Calculated properties

Formula & Space group & experiment & Method & Volume [Å³ per atom] \\
\hline
NaBiF6 & R-3, #148 & volume = 16.36 Å³/atom (diffraction) & SevenNet-0 (machine-learned potential) & 17.8 \\